When SrMoO4 (strontium molybdate) (I41/amd, no. 141) is calculated with r²SCAN, the mean atomic volume is 17 Å³ per atom. Experimentally, SrMoO4 (I41/a) has a volume of 14.64 Å³/atom (298 K, diffraction). We ran r2SCAN, from the optical spectrum on Mg2RhSb (Fm-3m, no. 225) and found that its plasma frequency of the conduction electrons is 6.05 eV. When Pt4Zn3Al (I4/mmm, no. 139) is calculated with r²SCAN, the total magnetic moment per atom is 0.0 μB per atom. When SrPd2Si2 (I4/mmm, no. 139) is calculated with r²SCAN, the mass density is 6.38 g cm⁻³ and the DOS at the Fermi level is 0.54 per eV per atom. We ran r²SCAN on AcCoN3 (C2/m) and found that its mean atomic volume is 17 Å³ per atom. When AlI2Cl (Cmc21, no. 36) is calculated with r2SCAN+D4, the formation enthalpy is -1.1 eV atom⁻¹. When Li3YBi2Se2S4 (P-3m1, no. 164) is calculated with r²SCAN, the mass density is 5.11 g cm⁻³, the energy above the lowest-energy combination of other phases is 12 meV per atom and the cohesive energy is 3.78 eV atom⁻¹. When Ni2B (dinickel boride) (Fm-3m, no. 225) is calculated with r²SCAN, the r2SCAN electron-phonon resistivity at 300 K in the lowest-resistivity direction is 5.72 micro-ohm cm, the maximum-to-minimum directional resistivity ratio from the r²SCAN functional is 1, the r2SCAN electron-phonon resistivity at 77 K in the Ziman approximation is 0.69 micro-ohm cm, the phonon-limited (1/ρ)(dρ/dT) at T = 300 K from r2SCAN is 0.40 % per K, the τ_Drude(300 K) is 21.8 fs and the unscreened plasma frequency ω_p from the r²SCAN functional is 6.26 eV. We ran r²SCAN on PdBe4Zn (F-43m, no. 216) and found that its total magnetic moment per atom is 0.0 μB per atom. When MgNiGe (P4/nmm) is calculated with r²SCAN, the total magnetic moment per atom is 0.0 μB per atom. When Cs2HgPdBr6 (I4/mmm, no. 139) is calculated with r2SCAN+rVV10, the shear modulus is 10.1 GPa and the elastic modulus is 25.9 GPa. When NaNbTe2 (R3m, no. 160) (gap: HSE06, wavelength: 1064, thickness: 500) is calculated with r2SCAN+rVV10 with independent particles and HSE06's gap, the IPA optical dielectric constant is 13.31.